Calculated properties

| Formula | Symmetry | System | Functional | Remark | Result | observed |
|---|---|---|---|---|---|---|
| rhombohedral intermetallic Y4AgHg2In | #166 | - | PET-OMat-S (machine-learned potential) | - | bulk modulus B 59 GPa | - |
| BaSr2Sn3O6 | C2 | on the lattice of BaSr2Co3O6 | HSE | doubtful: the gap is so narrow that the bands may be crossed or inverted | calculated bandgap 0.0 eV | - |
| orthorhombic lead hafnium niobium oxide Pb3HfNb2O9 | #65 | - | GGA-PBE | - | volume 14 Å³ per atom | - |
| monoclinic barium sulphite | #11 | on the lattice of PbSO3 | HSE06@PBE | - | calculated bandgap 5.7 eV | - |
| hexagonal LuZn3PAs2 | #187 | - | PBEsol+U | doubtful | harmonic mean of the directional hole effective masses 0.273 m_e | - |
| marcasite-type RuTe2 | Pnnm | - | PET-OMat-S (machine-learned potential) | without LO-TO splitting | highest phonon wavenumber at q = 0 (without LO–TO splitting) 227 1/cm | RuTe2 (Pa-3): highest zone-centre phonon = 247 cm⁻¹ (single crystal, 80 K, far-infrared reflectance peak) |
| MgCo6Ge6 | P6/mmm | +1% biaxial strain in the (10-10) plane, other dimensions held | GGA-PBEsol | - | DOS near EF (about ±0.4 eV) 0.599 states/eV per atom; strain energy per atom 3.493 meV per atom; mean in-plane stress (negative in compression) 4.333 GPa | - |
| orthorhombic titanium platinum palladium silicide Ti2PtPdSi2 | #31 | - | r²SCAN | - | volume 15 Å³ per atom | - |
| tetragonal Ag2InN2I | #119 | +0.5% biaxial strain in the (001) plane | GGA-PBEsol | - | DOS near EF (about ±0.2 eV) 0.330 states/eV per atom; strain energy per atom 0.598 meV per atom; mean in-plane stress (negative in compression) 1.120 GPa | - |
| tetragonal zirconium tin oxide ZrSnO4 | #119 | - | PET-OMat-S (machine-learned potential) | - | volume 15 Å³ per atom | - |
| orthorhombic rubidium tetrachlorocuprate(II) | #64 | +2% biaxial strain in the (001) plane, other dimensions held | vdW-DF-cx | - | net spin moment 0.1 μB/atom | - |
| cubic PbZrO3 | Pm-3m | - | GGA-PBEsol | - | calculated bandgap 2.3 eV | - |
| monoclinic cadmium iron aluminum oxide CdFe2Al2O7 | #15 | - | PBE+U | - | ΔHf -2.3 eV atom⁻¹ | - |
| rhombohedral intermetallic Ni4AgCuSn2 | #160 | - | GGA-PBEsol | - | DOS near EF (about ±0.2 eV) 0.540 states/eV per atom | - |
| trigonal NbSiC2 | #164 | - | rev-vdW-DF2 | - | DOS near EF (about ±0.2 eV) 0.195 states/eV per atom | - |
| tetragonal PbGeO4 | #109 | on the lattice of PbSiO4 | GGA-PBE | doubtful: the gap is so narrow that the bands may be inverted | conduction-band effective mass 0.14 m_e | - |
| orthorhombic cobalt tungsten phosphide CoWP | #62 | +2.4% biaxial strain in the (001) plane, other dimensions held | GGA-PBEsol | - | calculated bandgap 0.0 eV | - |
| GeSi4C7 | P-6 | +2.25% shear strain between [11-20] and [1-100] | HSE06@PBE | - | calculated bandgap 0.8 eV | - |
| hexagonal manganese vanadium carbide MnVC2 | #187 | -3% uniaxial strain along [0001] | DFT-LDA | - | volume 8 Å³ per atom | - |
| monoclinic lithium cobalt oxide LiCo3O6 | #12 | -1% biaxial strain in the (001) plane | GGA-PBEsol | - | distance from lithium to the furthest atom in its first coordination sphere 2.165 angstrom; strain component in the direction normal to (001) 0.693 % | - |
| rhombohedral intermetallic GdYPt2Sn2 | #160 | on the lattice of GdYPt2Bi2 | GGA-PBEsol | - | DOS near EF (about ±0.2 eV) 1.130 states/eV per atom; spin polarisation of the electronic states near the Fermi level -11.73 %; maximum spin magnetic moment on a single atom 6.860 Bohr magnetons | - |
| orthorhombic potassium aluminum ruthenium oxide KAlRu2O6 | #44 | +1% biaxial strain in the (001) plane, other dimensions held | MACE-MPA-0 (machine-learned potential) | - | strain energy per atom 2.600 meV per atom; mean in-plane stress (negative in compression) 3.662 GPa | - |
| beta-moly disilicide | - | +3.6% biaxial strain in the (0001) plane | GGA-PBE | - | strain energy per atom 39.05 meV per atom; mean in-plane stress (negative in compression) 11.94 GPa | - |
| cubic mercuric phosphide | #224 | on the lattice of Hg3As2 | GGA-PBEsol | - | DOS near EF (about ±0.2 eV) 0.422 states/eV per atom | - |
| hexagonal tungsten vanadium sulfide WVS4 | #187 | on the lattice of WMoS4 | GGA-PBEsol | - | DOS near EF (about ±0.2 eV) 0.315 states/eV per atom; spin polarisation of the electronic states near the Fermi level -34.34 %; maximum spin magnetic moment on a single atom 0.811 Bohr magnetons | - |
| orthorhombic tin iron niobium oxide Sn2FeNbO6 | #25 | -0.8% uniaxial strain along [010] | rev-vdW-DF2 | - | net spin moment 0.5 μB/atom | - |
| trigonal lanthanum scandium oxide | #156 | - | SevenNet-l3i5+D3(BJ) (machine-learned potential) | doubtful: the cell is unstable against strain in DFT | elastic tensor component C11 168.9 GPa; elastic tensor component C12 148.7 GPa; elastic tensor component C13 73.87 GPa; elastic tensor component C33 126.5 GPa; elastic tensor component C44 56.09 GPa | - |
| monoclinic intermetallic Al2CuSn | #12 | at 0.5 GPa | GGA-PBEsol | - | volume 18 Å³ per atom | - |
| monoclinic Ge4Se3Te | #6 | -2% biaxial strain in the (001) plane | r2SCAN+rVV10 | doubtful: two programs disagree under rev-vdW-DF2 | cell parameter along the c axis 11.23 angstrom; distance from germanium to the furthest atom in its first coordination sphere 2.782 angstrom; strain component in the direction normal to (001) 0.819 % | - |
| orthorhombic intermetallic Fe3CoPd3Ni5 | #25 | - | MACE-MPA-0 (machine-learned potential) | - | lowest ω_opt(Γ) (< 0 if imaginary) 92.74 1/cm | - |
| WMoS4 | - | sheet, +1.5% uniaxial strain in its plane, at right angles to a shortest lattice vector | GGA-PBEsol | - | lowest ω_opt(Γ) (< 0 if imaginary) 141.6 1/cm | - |
| trigonal gallium aluminum nitride GaAlN2 | #156 | -2% biaxial strain in the (0001) plane | PBE+D3 | - | strain energy per atom 12.80 meV per atom; mean in-plane stress (negative in compression) -9.467 GPa | - |